First-principles data

| Formula | Space group | Theory | Volume [Å³ per atom] | expt. |
|---|---|---|---|---|
| C16H14N6O | P-1 | r²SCAN+rVV10 | 10 | - |
| MgPdAuIn | F-43m | r2SCAN | 17 | - |
| VFe6Co | P4/mmm | r2SCAN | 12 | - |
| K2Sc2PaS6 | C2/m | r²SCAN+rVV10 | 26 | - |
| Sr2HoTaO6 | P21/c | r2SCAN | 14 | - |
| K2ThI4Br2 | C2/m | r²SCAN+rVV10 | 42 | - |
| K4BiNp3O12 | C2/m | r2SCAN | 16 | - |
| Pt3In2Sn | Cmcm | r2SCAN | 20 | - |
| GdHI | R-3m | r²SCAN+rVV10 | 24 | - |
| C6H14O | C2/m | r²SCAN+rVV10 | 8 | volume 8.32 Å³/atom (123 K, diffraction) |
| RbHgClF2 | P4/mmm | r2SCAN | 22 | - |
| Y2Ni4RhSi3 | P-4m2 | r2SCAN | 15 | - |
| LaCu2Zn | R-3m | r2SCAN | 19 | - |
| C13H13N3O4 | Pc | r²SCAN+rVV10 | 9 | - |
| FeAsP | Pmn21 | r2SCAN | 14 | - |
| Y2NiSn4 | Amm2 | r2SCAN | 24 | - |
| Ru3IrGa4 | Pmmm | r2SCAN | 14 | - |
| Cs2PCl7 | Fm-3m | r²SCAN+rVV10 | 28 | - |
| Mg7Ga4 | P-6m2 | r2SCAN | 20 | - |
| SrCaCuGe3 | Fmmm | r2SCAN | 23 | - |
| MgZn5Ga2 | Immm | r2SCAN | 17 | - |
| WZnAl2 | I4/mmm | r2SCAN | 15 | - |
| CsPmCdTe3 | Cmcm | r²SCAN+rVV10 | 38 | - |
| Li2CaPuCl8 | P-1 | r²SCAN+rVV10 | 26 | - |